{"formula": "BiAg2AsO6", "sg": "C2", "case": "+2.4% uniaxial strain along [100]", "xc": "optPBE-vdW", "min. optical phonon freq. at Γ (imag. as negative) [cm^-1]": 61.68}
{"formula": "Al2Ta2Ti", "sg": "P4/mbm", "xc": "HSE", "electronic density of states near the Fermi level (within about 0.2 eV) [states/eV per atom]": 0.428}
{"formula": "Pt5PdCo2", "sg": "I4/mmm", "case": "+1.2% uniaxial strain along [001]", "xc": "MACE-MPA-0 (machine-learned potential)", "uniaxial tensile stress (negative in compression) [GPa]": 2.148}
{"formula": "WNbSe2Te2", "sg": "P3m1", "xc": "rVV10", "K_0 [GPa]": 43}
{"formula": "Zn4Cd2S2TeSe3", "sg": "C2", "case": "on the lattice of Mg2Zn4S2TeSe3", "xc": "MN12-SX", "theoretical smallest direct gap [eV]": 1.943}
{"formula": "Lu2RuNi3", "sg": "R-3m", "case": "-3.6% biaxial strain in the (10-10) plane", "xc": "r²SCAN", "volume [Å³/atom]": 14.5}
{"formula": "AsNS2F6", "sg": "C2/m", "case": "at 0.5 GPa", "xc": "HSE06+D3(BJ)", "theoretical smallest direct gap [eV]": 3.392}
{"formula": "Cd3Zn2S5", "sg": "R3m", "xc": "r²SCAN+D3(BJ)-ATM", "remark": "doubtful: it includes the strain energy of another functional's geometry", "formation enthalpy [eV/atom]": -0.89}
{"formula": "NiCa2P", "sg": "Amm2", "xc": "GGA-PBEsol", "remark": "without LO-TO splitting", "top zone-centre optical mode [cm^-1]": 363}
{"formula": "ZrO", "sg": "P4/nmm", "xc": "r²SCAN-L", "volume [Å³/atom]": 12.9, "lab value": "ZrO (Fm-3m): volume 12.33 Å³/atom (diffraction)"}
{"formula": "rock-salt TiC", "sg": "Fm-3m", "case": "+2% uniaxial strain along [111]", "xc": "GGA-PBEsol", "volume [Å³/atom]": 10.0, "lab value": "unstrained TiC (Fm-3m): volume 10.13 Å³/atom (diffraction)"}
{"formula": "AgAlO2", "sg": "P63/mmc", "case": "+1% uniaxial strain along [0001]", "xc": "DFT-LDA", "theoretical band gap [eV]": 1.56, "lab value": "unstrained AgAlO2 (Pna21): band gap 2.95 eV (powder)"}
{"formula": "ScGd3O", "sg": "Pm-3m", "case": "-2.4% biaxial strain in the (001) plane", "xc": "HISS", "remark": "not the ground state", "electronic density of states near the Fermi level (within about 0.2 eV) [states/eV per atom]": 0.408, "near-E_F spin polarization [%]": 29.62, "largest on-site spin moment [Bohr magnetons]": 7.311, "E(ε) − E(0) [meV atom⁻¹]": 9.979, "direction-averaged in-plane stress σ_ip (positive for tension) [GPa]": -2.846}
{"formula": "SnAgBaNaSe4", "sg": "I-4", "xc": "SevenNet-0 (machine-learned potential)", "formation enthalpy [eV/atom]": -0.96}
{"formula": "stannite copper zinc germanium selenide", "sg": "I-42m", "xc": "GGA-PBEsol", "volume [Å³/atom]": 21.4, "lab value": "volume 21.73 Å³/atom (diffraction)"}
{"formula": "La6As2SbBi3", "sg": "C2/m", "case": "at 1.5 GPa", "xc": "r²SCAN+SOC", "electronic density of states near the Fermi level (within about 0.4 eV) [states/eV per atom]": 0.183}
{"formula": "Sr4N2Se", "sg": "Cmcm", "case": "on the lattice of Ca4N2Se", "xc": "DD-r²SCANH", "theoretical smallest direct gap [eV]": 1.802}
{"formula": "NiPb2F6", "sg": "P-3", "xc": "rVV10", "volume [Å³/atom]": 13.9}
{"formula": "MoSi2C3", "sg": "Imm2", "xc": "DFT-LDA", "theoretical band gap [eV]": 0.00}
{"formula": "AlScZnSe3Te", "sg": "P1", "xc": "PET-OMAD-S (machine-learned potential)", "volume [Å³/atom]": 26.7}
{"formula": "Ca2CuO3", "sg": "Immm", "case": "+1% uniaxial strain along [001]", "xc": "r²SCAN", "volume [Å³/atom]": 12.4, "lab value": "unstrained Ca2CuO3 (Immm): volume 12.56 Å³/atom (diffraction)"}
{"formula": "AlSc2N3", "sg": "C2/m", "case": "+1.5% shear strain between [010] and [100]", "xc": "DD-r²SCANH", "theoretical band gap [eV]": 1.52}
{"formula": "CuZr2As4", "sg": "P-4m2", "xc": "r²SCAN+SOC", "volume [Å³/atom]": 18.5}
{"formula": "Os2BaO6", "sg": "P-31m", "xc": "GGA-PBEsol", "crystallographic density D_x [g/cm3]": 7.603, "mean nearest-neighbor separation [Å]": 2.025, "unit-cell parameter a [Å]": 5.332, "c-axis lattice parameter [Å]": 5.445, "⟨d_NN⟩ (Ba site, 6-fold coordination) [Å]": 2.671}